Computed values

- Tm₂BaTe₄ in Pnma: r2SCAN compression modulus 44 GPa
- Au2CdSn in Pm, (110) surface: RPBE ΔE_ads(OH) at the RPBE level 0.43 eV, ΔE_ads(OOH) at the RPBE level 3.72 eV, DFT-RPBE adsorption energy of OH relative to that of OOH -3.297 eV
- TlTaWO6 in Ima2: r2SCAN+rVV10 volume 16 Å³ per atom
- BiAuPd₂(1 1 1) surface in Fm3̄m: RPBE specific surface energy 0.6 J/m2
- SnZr₁₅Lu₁₆O₅₆ in Cm: r2SCAN volume 16 Å³ per atom
- TaYB₄ in P6/mmm: r2SCAN magnetic moment 0.0 μB per atom
- Sc₂CaO₄ in Pnma: r2SCAN formation energy of a surface O vacancy 6.66 eV
- CdSrGeS₄ in Ama2: G₀W₀@r2SCAN calculated G₀W₀ gap 3.94 eV; vs experiment: band gap = 2.6 eV (powder)